Simulation summary

Compound & Symmetry & Method & Remark & Result & experiment \\
\hline
AlOF & P4/mmm & DFT (r2SCAN) & - & formation energy -3.40 eV/atom & - \\
CaMn2Si2 & I4/mmm & DFT-PBE & - & volume 16.2 Å³/atom & - \\
Mn3Co2Si3 & P63/mcm & DFT (r2SCAN) & - & density 6.41 g/cm³; energy above competing phases 57 meV/atom; cohesive energy 4.52 eV/atom; states at Fermi level 0.36 per eV per atom & - \\
Mn-Ni-Zn-Sn compound Mn6NiZnSn & Imm2 & DFT (r2SCAN) & - & density 7.23 g/cm³; energy above competing phases 32 meV/atom; cohesive energy 3.28 eV/atom; states at Fermi level 0.44 per eV per atom & - \\
Sr2Co2O5 & Ima2 & DFT (r2SCAN) & - & density 5.30 g/cm³; energy above competing phases 35 meV/atom; cohesive energy 5.13 eV/atom; states at Fermi level 0.19 per eV per atom & - \\
Cr-Ni-Cu-Al compound CrNi3Cu2Al4 & P4/mmm & DFT (r2SCAN) & - & formation energy -0.44 eV/atom & - \\
potassium cobalt selenide KCo2Se2 & I4/mmm & DFT (r2SCAN) & - & formation energy -0.60 eV/atom & - \\
MnRh & Pm-3m & DFT (r2SCAN) & the magnetic order is undecided & magnetic moment 0.00 μB/atom & - \\
manganese iron platinum nitride MnFe6PtN2 & I4/mmm & DFT (r2SCAN) & - & density 9.00 g/cm³; energy above competing phases 32 meV/atom; cohesive energy 4.86 eV/atom; states at Fermi level 0.43 per eV per atom & - \\
manganese cobalt germanide Mn2CoGe2 & I4/mmm & DFT (r2SCAN) & - & magnetic moment 0.00 μB/atom & - \\
Ba2TcO4 & I4/mmm & DFT (r2SCAN) & - & magnetic moment 0.00 μB/atom & - \\
T′-La2CuO4 & - & DFT (r2SCAN) & - & strain at the best match to Fe(001) that keeps its symmetry 1.6 %; smallest cell that fits Fe(001) within 2% 16 Å²; strain at the best simple match to Fe(001) that keeps its symmetry 1.6 %; strain at the best simple match to Fe(001) 1.6 % & - \\
K3MoO4F & R3m & DFT (r2SCAN) & - & density 3.01 g/cm³; energy above competing phases 14 meV/atom; cohesive energy 4.68 eV/atom & - \\
LiNbO3-type FeScO3 & - & r²SCAN+U & - & volume 10.9 Å³/atom & - \\
wurtzite MnO & P63mc & PBE+U & - & volume 13.9 Å³/atom & volume 13.26 Å³/atom (diffraction) \\
MnCo4SiB2 & I4/mcm & DFT (r2SCAN) & - & volume 9.6 Å³/atom & - \\